{"formula": "wurtzite-type GaN with calcium substituted on 8.33% and zirconium on 8.33% of the cation sites", "case": "(0001)-oriented film at -2% biaxial strain, single Ga40Ca4Zr4N48 special quasirandom structure", "xc": "r2SCAN+rVV10", "effective coordination number of Ga": 3.9, "mean bond length of Ga [Å]": 1.937, "effective coordination number of Ca": 4.0, "mean bond length of Ca [Å]": 2.246, "effective coordination number of Zr": 4.0, "mean bond length of Zr [Å]": 2.061}
{"formula": "iridium monosilicide", "sg": "Pnma, no. 62", "case": "(1 0 1) slab, outer planes as cut: Si/Si/Ir2/Ir at depths of 0.0/0.5/0.7/2.4 Å, axes: 5.6 × 3.3 × 6.3 Å", "xc": "optB88-vdW//rev-vdW-DF2", "remark": "not checked against measurements", "work function [eV]": 5.26, "observed": "IrSi (Pnma): work function = 5.08 eV (photoemission in UHV)"}